DFT results

| compound | space group | case | expt. | theory | remark | volume [Å³ per atom] |
|---|---|---|---|---|---|---|
| anti-NiAs-type niobium nitride | - | -1.5% uniaxial strain along [11-20] | unstrained NbN (P63/mmc): volume 10.55 Å³/atom (diffraction) | optPBE-vdW | - | 11 |
| chi-WCo3 | - | -2.4% biaxial strain in the (0001) plane | unstrained WCo3 (P63/mmc): volume 11.69 Å³/atom (diffraction) | DFT (PBEsol) | - | 11 |
| Zn2SbTi3O8 | R-3m | -1% biaxial strain in the (10-10) plane | - | hybrid DFT (HSE06) | - | 11 |
| Cd4GeSiO8 | P2/m, monoclinic | - | - | MACE-MPA-0 (machine-learned potential) | - | 12 |
| Ga2TaNbO8 | Cmmm, orthorhombic | at 6 GPa | - | DFT (PBEsol) | - | 11 |
| ScAgTeSe | P2/m, monoclinic | - | - | DFT (r2SCAN) | - | 24 |
| Mg2HfZrIr2Ga2 | P-4m2, tetragonal | - | - | DFT (r2SCAN) | - | 17 |
| La4AuAg2In | R-3m, rhombohedral | - | - | PET-MAD-S 1.6 (machine-learned potential) | - | 28 |
| Au2In4Sn | I4mm, tetragonal | -2.4% uniaxial strain along [001] | - | PET-OMat-S (machine-learned potential) | - | 25 |
| ZrWNbC3 | P3m1, trigonal | - | - | mBEEF | - | 11 |
| Ir3Ge | Pm-3m, cubic | - | - | hybrid DFT (HSE06) | - | 14 |
| Sc3C2Ge | P6_3/mmc, hexagonal | - | - | MACE-MPA-0 (machine-learned potential) | - | 15 |
| PdAu3Sb6 | P3m1, trigonal | - | - | MACE-MPA-0 (machine-learned potential) | - | 25 |
| Na3Sc3Ga2N6 | P-6, hexagonal | - | - | DFT (r2SCAN) | - | 13 |
| Hf4TiS5Se5 | P3m1, trigonal | - | - | r²SCAN+D3(BJ) | - | 23 |
| V2MoAl | P4_2/mmc, tetragonal | - | - | DFT (r2SCAN) | - | 14 |
| zinc-blende gallium antimonide | - | - | - | PET-MAD-S 1.6 (machine-learned potential) | - | 29 |
| Ti3MoRu3Co | P4mm, tetragonal | +2% biaxial strain in the (100) plane | - | HSEsol | doubtful | 14 |
| MgCd5Se6 | R3, rhombohedral | - | - | DFT (r2SCAN) | - | 28 |
| Rb2Hg3Pb2S8 | P-1, triclinic | - | - | PET-MAD-S 1.6 (machine-learned potential) | - | 30 |
| L12 LaPd3 | Pm-3m, cubic | - | volume 18.85 Å³/atom (diffraction) | DFT (PBEsol) | - | 18 |
| WAs | I4_1md, tetragonal | - | - | DFT (PBEsol) | - | 16 |
| Ge5H10N2Te2 | C2/c, monoclinic | at 6 GPa | - | rVV10 | - | 13 |
| Cd2Sn2TeSSe2 | Cm, monoclinic | - | - | rev-vdW-DF2 | - | 27 |